crystal	space group	case	method	remark	result	lab value
sodium orthothiostannate(001)	P-42_1c, tetragonal	3.5 Å film	DFT-PBE	doubtful: it includes the strain energy of another functional's geometry	surface energy 0.36 J/m²	-
HfZrS4	P-3m1, trigonal	As atom occupying a S lattice site (next to 3 Hf), under +1.5% of biaxial strain in the (0001) plane, 1 in 16	DFT (LDA)	-	calculated gap between filled and empty levels 0.000 eV	-
In3GaTe2Se2	P3m1, trigonal	-	r²SCAN+D3(BJ)	-	lattice constant a 4.111 Å; lattice constant c 17.13 Å	-
Sc6TaNbO14	C2, monoclinic	-	DFT-PBE	-	energy of formation -3.25 eV per atom	-
NbSi2C3(11-20)	P3m1, trigonal	4.7 Å film	DFT-PBEsol	-	surface energy 2.26 J/m²	-
Rb2Li2SeS	P2_1/m, monoclinic	-	DFT-r2SCAN	-	calculated widest gap near the Fermi level 3.159 eV; calculated gap between filled and empty levels 3.159 eV	-
CsRbCd2Br6	Fm-3m, cubic	-	DFT-r2SCAN	-	mean electron mass 0.19 electron masses	-
Sn2Ge5Si	P3m1	-	DFT-r2SCAN	-	density of states within about 0.4 eV of the Fermi level 0.089 states/eV per atom	-
iron palladium	P6_3/mmc, hexagonal	-	r²SCAN+rVV10	-	net moment 1.66 μB per atom	Fe0.5Pd0.5 (alloy, Fm-3m): saturation moment per atom 1.586 μB
Ni2Cu3	C2/m	-	EAM (force field)	-	lowest optical phonon at the zone centre (negative if imaginary) 132.1 cm⁻¹	-
zirconium titanate(100)	C2/m, monoclinic	15.2 Å film	DFT-PBEsol	-	surface energy 1.19 J/m²	-
Ta2NbP3	C2, monoclinic	W atom occupying a Ta lattice site (site 1 of 2), 1 in 10	MACE-MPA-0 (machine-learned potential)	-	substitution energy 0.91 eV	-
β-InSe	P63/mmc	neutral In vacancy, under +1.5% of biaxial strain in the (0001) plane, 32-atom cell, In-rich	DFT (LDA)	doubtful: it includes the strain energy of another functional's geometry	defect formation energy 2.75 eV	-
Ge2Sb2Se5	P-3m1	sheet, 2 layers	r²SCAN+rVV10	-	cleavage energy 0.31 J/m²	-
mercury(II) telluride(110)	F-43m, cubic	9.2 Å film	DFT (LDA)	doubtful: it includes the strain energy of another functional's geometry	surface energy 0.28 J/m²	-
KMnP(100)	P4/nmm, tetragonal	7.6 Å film	DFT-PBE	not the ground state	mean distance to the nearest neighbour 2.588 Å; distance between the film's outermost nuclei 5.931 Å; shortest distance between two atoms 2.211 Å	-
W2MoReS8	Pmm2	neutral W vacancy (site 1 of 2), 24-atom cell, from the pure elements	PBE+D3(BJ)	-	defect formation energy 6.05 eV	-
ZrTiN2(11-20)	R-3m, rhombohedral	4.7 Å film	PET-OMAD-S (machine-learned potential)	-	surface energy 2.94 J/m²	-
vanadium trichloride	R-3, rhombohedral	2D sheet, 1 layer	r²SCAN+rVV10	-	ionization potential 6.56 eV	-
Na3LiGe8N12	Cm	-	DFT-PBEsol	-	density 4.756 g/cm³; mean distance to the nearest neighbour 1.901 Å; lattice constant a 11.72 Å; lattice constant b 9.825 Å; lattice constant c 5.735 Å; β of the conventional cell 119.3 °	-
cubic Laves phase ZrV2	-	Mn atom occupying a vanadium lattice site, 1 in 16	DFT-PBEsol	-	lattice constant a 7.246 Å; mean distance from the doped site to its 6 nearest neighbours 2.442 Å; change in volume per atom -0.609 %	-
zirconium diarsenide	Pnma, orthorhombic	-	PET-OMat-S (machine-learned potential)	-	volume 19.3 Å³ per atom	volume 18.87 Å³/atom (diffraction)
β-dialuminium titanium pentaoxide	Cmcm, orthorhombic	-	DFT-PBEsol	-	calculated band gap 3.02 eV	-
HgZnS2	Cm	Br substituting for S (site 3 of 6), 1 in 18	DFT-r2SCAN	-	substitution energy 0.72 eV	-
TaMo3S8	Pmm2, orthorhombic	-	PBE+D3(BJ)	-	lattice constant a 3.191 Å; lattice constant b 11.95 Å; lattice constant c 5.532 Å	-
Cd2AsPSe6	-	neutral Se on the Cd site (site 2 of 2) in a sheet, 30-atom cell, from the pure elements	DFT-r2SCAN	doubtful: it includes the strain energy of another functional's geometry	defect formation energy 3.04 eV	-
AuInSn2	P4/mmm, tetragonal	-	DFT-PBEsol	doubtful	mean Fermi velocity 8.678 10⁵ m/s	-
Ge15Si	P3m1, trigonal	neutral Ge monovacancy (site 10 of 15), 48-atom cell	DFT-PBEsol	doubtful	net spin moment of the cell 0.453 μB; largest spin moment on one atom 0.043 μB	-
CrFeSb2	P-3m1	(10-10) surface, 10.2 Å film	DFT-PBEsol	-	density of states within about 0.2 eV of the Fermi level 0.926 states/eV per atom; spin polarisation near the Fermi level -12.29 %; largest spin moment on one atom 2.905 μB	-
RuIrO4(100)	P-42_1m, tetragonal	4.5 Å film	DFT-r2SCAN	-	mean distance to the nearest neighbour 1.909 Å; distance between the film's outermost nuclei 4.029 Å; shortest distance between two atoms 1.880 Å	-
Mg4SSe3	R3m, rhombohedral	Sb atom occupying a Se lattice site (site 1 of 3), 1 in 12	PW91	doubtful: it includes the strain energy of another functional's geometry	substitution energy 3.44 eV	-
Janus SnSSe	P3m1, trigonal	2D sheet, 2 layers	PBE+D3(BJ)	doubtful	electron affinity 5.55 eV	-